{"formula": "GeNbSi5W2", "sg": "Cm, monoclinic", "xc": "PET-OMat-S (machine-learned potential)", "remark": "without LO-TO splitting", "highest optical phonon frequency at Γ [cm^-1]": 402}
{"formula": "BInN2", "sg": "P-4m2, tetragonal", "case": "+1.5% uniaxial deformation along [110], cell otherwise fixed", "xc": "PBE", "remark": "without LO-TO splitting", "highest optical phonon frequency at Γ [cm^-1]": 853}
{"formula": "CdZn3O4 (cadmium zinc oxide)", "sg": "Amm2, orthorhombic", "case": "+1.5% biaxial strain parallel to (001)", "xc": "SevenNet-l3i5+D3(BJ) (machine-learned potential)", "remark": "without LO-TO splitting", "highest optical phonon frequency at Γ [cm^-1]": 530}
{"formula": "cubic perovskite KTO", "xc": "PBEsol", "remark": "without LO-TO splitting", "highest optical phonon frequency at Γ [cm^-1]": 528, "observed": "highest zone-centre phonon = 543 cm⁻¹ (powder, 300 K, infrared reflectivity)"}
{"formula": "zinc oxide", "case": "+2.4% uniaxial deformation along [0001], cell otherwise fixed", "xc": "Tersoff (force field)", "remark": "without LO-TO splitting", "highest optical phonon frequency at Γ [cm^-1]": 642, "observed": "ZnO (P63mc): highest zone-centre phonon = 552 cm⁻¹ (the silent B1 mode, at 10 K, by inelastic neutron scattering, on a single crystal)"}
{"formula": "Ga4TeSe2S", "sg": "P3m1", "xc": "PET-MAD-S 1.6+D3(BJ) (machine-learned potential)", "remark": "without LO-TO splitting", "highest optical phonon frequency at Γ [cm^-1]": 324}
{"formula": "spinel O4V3", "xc": "MACE-MPA-0 (machine-learned potential)", "remark": "without LO-TO splitting", "highest optical phonon frequency at Γ [cm^-1]": 605}
{"formula": "Pb2ZrTiO6", "sg": "P4/mmm", "case": "on the lattice of Ba2ZrTiO6", "xc": "PBEsol", "remark": "without LO-TO splitting", "highest optical phonon frequency at Γ [cm^-1]": 750}
{"formula": "GaIn3SSe3", "case": "two-dimensional structure", "xc": "PET-OMAD-S (machine-learned potential)", "remark": "without LO-TO splitting", "highest optical phonon frequency at Γ [cm^-1]": 294}
{"formula": "CsCl-type CoFe", "xc": "PBE", "remark": "without LO-TO splitting", "highest optical phonon frequency at Γ [cm^-1]": 246}
{"formula": "Ga3InS3Se", "sg": "P3m1, trigonal", "case": "-3% uniaxial strain parallel to [0001]", "xc": "PBE+D3(BJ)", "remark": "without LO-TO splitting", "highest optical phonon frequency at Γ [cm^-1]": 335}
{"formula": "lanthanum yttrium oxide", "sg": "P3m1, trigonal", "xc": "PBE", "remark": "without LO-TO splitting", "highest optical phonon frequency at Γ [cm^-1]": 487}
{"formula": "NaCl-type cadmium sulphide", "xc": "MACE-MPA-0 (machine-learned potential)", "remark": "without LO-TO splitting", "highest optical phonon frequency at Γ [cm^-1]": 123, "observed": "CdS (F-43m): highest zone-centre phonon = 246 cm⁻¹ (film, 4.1 nm, 100 K, in situ resonant Raman)"}
{"formula": "GaAlSb2 (gallium aluminum antimonide)", "sg": "P-4m2, tetragonal", "case": "+3% uniaxial strain parallel to [110]", "xc": "TPSS", "remark": "without LO-TO splitting", "highest optical phonon frequency at Γ [cm^-1]": 313}
{"formula": "CaZnO2", "sg": "C2/m", "xc": "MACE-MPA-0 (machine-learned potential)", "remark": "without LO-TO splitting", "highest optical phonon frequency at Γ [cm^-1]": 477}
{"formula": "CuIn2 intermetallic", "sg": "P-3m1, trigonal", "xc": "PET-MAD-S 1.6 (machine-learned potential)", "remark": "without LO-TO splitting", "highest optical phonon frequency at Γ [cm^-1]": 190}
{"formula": "spinel zinc indate", "xc": "SevenNet-l3i5 (machine-learned potential)", "remark": "without LO-TO splitting", "highest optical phonon frequency at Γ [cm^-1]": 557}
{"formula": "beta-lutetium pyrosilicate", "xc": "PET-OMAD-S (machine-learned potential)", "remark": "without LO-TO splitting", "highest optical phonon frequency at Γ [cm^-1]": 1082}
{"formula": "GaAl2 intermetallic", "sg": "P-3m1, trigonal", "xc": "PBE", "remark": "without LO-TO splitting", "highest optical phonon frequency at Γ [cm^-1]": 258}
{"formula": "Ti4Nb2CN", "sg": "P-3m1", "xc": "PET-OMat-S (machine-learned potential)", "remark": "without LO-TO splitting", "highest optical phonon frequency at Γ [cm^-1]": 641}
{"formula": "CN3Ti4", "sg": "Pm-3m, cubic", "case": "under 2.5 GPa", "xc": "PBEsol", "remark": "without LO-TO splitting", "highest optical phonon frequency at Γ [cm^-1]": 632}
{"formula": "Pb2AlNbO6", "sg": "P4/mmm", "xc": "PBE", "remark": "without LO-TO splitting", "highest optical phonon frequency at Γ [cm^-1]": 682}
{"formula": "PZO", "sg": "P4mm, tetragonal", "case": "fixed PbTiO3 cell", "xc": "PBEsol", "remark": "doubtful; without LO-TO splitting", "highest optical phonon frequency at Γ [cm^-1]": 698}
{"formula": "AgTlI2 (silver thallium iodide)", "sg": "I4/mcm, tetragonal", "case": "+1% biaxial strain parallel to (001)", "xc": "PBEsol", "remark": "without LO-TO splitting", "highest optical phonon frequency at Γ [cm^-1]": 136}